We ran PBE on the tin oxide SnO<sub>2</sub> (P3<sub>2</sub>21) and found that its volume per atom is 18 Å³/atom. Measurements on SnO2 (P42/mnm) find a volume of 11.91 Å³/atom (diffraction).
We ran PBE on the potassium lanthanum iridium oxide KLaIrO<sub>4</sub> (I4mm) and found that its volume per atom is 14 Å³/atom.
We ran rigid-ion Morse (force field) on the magnesium zinc oxide MgZn<sub>4</sub>O<sub>5</sub> (I-4) ((001) biaxial strain, ε = -2%) and found that its volume per atom is 12 Å³/atom.
When GdRuC4 (Pbam) is calculated with PBE+U, the volume per atom is 11 Å³/atom.